First-principles data

| Compound | Space group | System | Method | Remark | Volume per atom [Å3/atom] | measured |
|---|---|---|---|---|---|---|
| tetragonal O1 Pb2 Se1 | P4/nmm | - | r2SCAN | - | 25.0 | - |
| orthorhombic ordered YP0.2As0.8 | Immm | - | PET-OMat-S (machine-learned potential) | - | 24.4 | - |
| cubic Mn1 Ru2 Zn1 | Fm-3m | - | PBEsol | not the ground state | 12.8 | - |
| cubic H6 Na1 Pb1 Rh1 | F-43m | - | BEEF-vdW | - | 11.7 | - |
| triclinic C7H3ClN2O2 | P-1 | - | rVV10 | - | 12.1 | volume 12.91 Å³/atom (294 K, diffraction) |
| L12 FePd3 | - | spin-unpolarized | rSCAN | - | 13.9 | - |
| CrNiF6 | R-3 | -1% biaxial strain in the (0001) plane | r2SCAN | - | 11.2 | - |
| orthorhombic Al6 Co8 In1 Si1 | Fmmm | - | MACE-MPA-0 (machine-learned potential) | - | 11.9 | - |
| B1 RbF | - | -1% uniaxial strain parallel to [110] | PET-OMat-S+D3(BJ) (machine-learned potential) | - | 22.7 | unstrained RbF (Fm-3m): volume 22.43 Å³/atom (diffraction) |
| trigonal Nb1 S2 Se2 W1 | P-3m1 | - | rVV10 | - | 20.7 | - |
| trigonal Ir3 Nb2 Ru3 | P-3m1 | - | LDA | - | 14.4 | - |
| Ba2CaTaO6 | C2/m | -1% biaxial strain in the (001) plane | MACE-MPA-0 (machine-learned potential) | - | 15.7 | - |